In the lab, VN (Fm-3m) shows a volume of 8.82 Å³/atom (293 K, diffraction).
Task: estimate the DFT (PBE) result for WC-type VN.
Answer: cell volume per atom 8.6 Å³ per atom

Task: estimate the r2SCAN meta-GGA result for α-NaCoO2 ((0001) biaxial strain, ε = -0.5%).
Answer: cell volume per atom 9.2 Å³ per atom

In experiments on ScSe (Fm-3m), the volume is 20.09 Å³/atom (diffraction).
Task: estimate the PET-OMAD-S (machine-learned potential) result for ScSe (space group P63/mmc).
Answer: cell volume per atom 19.9 Å³ per atom

Task: estimate the EAM (force field) result for PtCu (space group Pmmn).
Answer: cell volume per atom 12.9 Å³ per atom